First-principles data

PBEsol predicts that SnCdAu<sub>3</sub> in P3m1, trigonal has a mean atomic volume of 20.7 Å³ per atom.
PBE predicts that Ti<sub>3</sub>Sr<sub>2</sub>BaO<sub>9</sub> in P-3m1, trigonal has a mean atomic volume of 12.5 Å³ per atom.
vdW-DF gives PbGeTi<sub>2</sub>O<sub>6</sub> in I4mm, tetragonal a mean atomic volume of 14.6 Å³ per atom.
rigid-ion Morse (force field) gives SnGe2O6 in C2 a mean atomic volume of 18.2 Å³ per atom.
rev-vdW-DF2 gives Cd<sub>3</sub>Br<sub>4</sub>Cl<sub>2</sub> in P-1, triclinic a mean atomic volume of 27.9 Å³ per atom.
r2SCAN predicts that Nb3Co4Al5 in Pm has a mean atomic volume of 13.8 Å³ per atom.
rev-vdW-DF2 gives Tl<sub>4</sub>O<sub>3</sub> in P2<sub>1</sub>/m, monoclinic a mean atomic volume of 19.9 Å³ per atom.
In the lab, NiP2 (C2/c) shows a volume of 14.59 Å³/atom (diffraction). SevenNet-l3i5 (machine-learned potential) gives monoclinic NiP<sub>2</sub> a mean atomic volume of 14.8 Å³ per atom.
RPBE predicts that ordered Cs<sub>0.5</sub>Rb<sub>0.5</sub>ZnBr<sub>3</sub> in P-6m2, hexagonal has a mean atomic volume of 34.3 Å³ per atom.
PBE predicts that ordered Na<sub>0.5</sub>Li<sub>0.5</sub>CrF<sub>4</sub> in Immm, orthorhombic has a mean atomic volume of 12.5 Å³ per atom.
EAM (force field) gives WMo in P2/m a mean atomic volume of 15.8 Å³ per atom.
PET-OMAD-S+D3(BJ) (machine-learned potential) predicts that ordered Ga<sub>0.5</sub>Al<sub>0.5</sub>Sb in R3m, rhombohedral has a mean atomic volume of 27.9 Å³ per atom.
PET-OMat-S (machine-learned potential) predicts that VSiC<sub>2</sub> in R3m, rhombohedral has a mean atomic volume of 11.1 Å³ per atom.
PET-OMAD-S (machine-learned potential) gives Sc2Al3InN6 in Cm a mean atomic volume of 10.1 Å³ per atom.
PBEsol gives CoMnO<sub>2</sub> in P-3m1, trigonal a mean atomic volume of 8.7 Å³ per atom.
PBE gives Zn4SO3 in P-43m a mean atomic volume of 14.0 Å³ per atom.
MACE-MPA-0 (machine-learned potential) gives ordered InAl<sub>0.5</sub>Ga<sub>0.5</sub>O<sub>3</sub> in Pm, monoclinic a mean atomic volume of 11.6 Å³ per atom.
Measurements on Cr2Nb (Fd-3m) find a volume of 14.13 Å³/atom (diffraction). MACE-MPA-0 (machine-learned potential) gives C14 Cr<sub>2</sub>Nb a mean atomic volume of 14.1 Å³ per atom.
rev-vdW-DF2 gives Ge2C3 in R3m a mean atomic volume of 11.4 Å³ per atom.
PET-OMat-S (machine-learned potential) predicts that V12SnGeSi2 in Fm-3 has a mean atomic volume of 13.7 Å³ per atom.
When CdF2 (Fm-3m) is measured, the volume is 13.03 Å³/atom (diffraction). r2SCAN+D3(BJ) predicts that fluorite CdF<sub>2</sub> has a mean atomic volume of 12.9 Å³ per atom.
r2SCAN gives VTaC2 in R-3m a mean atomic volume of 10.1 Å³ per atom.
r2SCAN gives K2AlInTe4 in I-42m a mean atomic volume of 34.1 Å³ per atom.
PET-OMAD-S (machine-learned potential) predicts that MoP<sub>2</sub> in Cmc2<sub>1</sub>, orthorhombic has a mean atomic volume of 14.3 Å³ per atom.